Formula	Space group	System	Method	Remark	Result	experimental value
layered lithium cobaltate	-	at 1.5 GPa	PET-MAD-S 1.6 (machine-learned potential)	-	mean κ_lat (T = 300 K) 26.93 W m⁻¹ K⁻¹; in-plane (⊥ c) lattice thermal conductivity at 300 K 36.41 W m⁻¹ K⁻¹; lattice contribution to the c-axis thermal conductivity at 300 K 7.968 W m⁻¹ K⁻¹; directionally averaged lattice thermal conductivity at 300 K without isotope scattering 27.44 W m⁻¹ K⁻¹	LiCoO2 (R-3m) at ambient pressure: thermal conductivity = 4 W/(m K) (polycrystal, 280 K, steady-state)
β-gallium(III) nitride	-	-	PET-OMAD-S (machine-learned potential)	-	mean κ_lat (T = 300 K) 188.6 W m⁻¹ K⁻¹; directionally averaged lattice thermal conductivity at 300 K without isotope scattering 248.0 W m⁻¹ K⁻¹	GaN (P63mc): thermal conductivity = 220 W/(m K)
ordered AlAs0.25P0.75	P-43m	-	PET-OMat-S (machine-learned potential)	doubtful	mean κ_lat (T = 300 K) 47.76 W m⁻¹ K⁻¹; directionally averaged lattice thermal conductivity at 300 K without isotope scattering 47.76 W m⁻¹ K⁻¹	-
galena (lead sulphide)	-	-	DFT-PBEsol	-	mean κ_lat (T = 300 K) 2.003 W m⁻¹ K⁻¹; directionally averaged lattice thermal conductivity at 300 K without isotope scattering 2.006 W m⁻¹ K⁻¹	thermal conductivity = 2.9 W/(m K) (300 K)